## Au3AsS3 in No. 161
PET-MAD-S 1.6 (machine-learned potential) results
remark: without LO-TO splitting
highest phonon wavenumber at q = 0 (without LO–TO splitting): 366 1/cm

## GaCuSe2 in No. 194, -1.5% biaxial strain in the (0001) plane
MACE-MPA-0 (machine-learned potential) results
total energy per atom referenced to zero strain: 2.996 meV per atom
average in-plane stress (σxx + σyy)/2 (tensile > 0): -1.406 GPa

## chalcopyrite BeSiN2
DFT-PBEsol results
remark: doubtful: it includes the strain energy of another functional's geometry
formation enthalpy: -1.37 eV per atom

## Ni3Pt3Fe2 in No. 25
DFT-PBEsol results
spin polarization near EF: -54.25 %
maximum local spin moment: 3.067 μ_B

## Co6TiGe6 in No. 191, +1% biaxial strain in the (11-20) plane
DFT-PBEsol results
theoretical band gap: 0.00 eV

## SnZnCu2S4 in No. 121, -1% uniaxial strain along [001]
MACE-MPA-0 (machine-learned potential) results
mean atomic volume: 20.4 Å^3/atom
experimental value: unstrained SnZnCu2S4 (I-4): volume = 20.02 Å³/atom (293 K, diffraction)

## GeSiO4 in No. 18, -1.2% biaxial strain in the (100) plane
PET-OMAD-S (machine-learned potential) results
mean atomic volume: 8.3 Å^3/atom

## Mn2VP12 in No. 15
DFT-PBE results
formation enthalpy: -0.37 eV per atom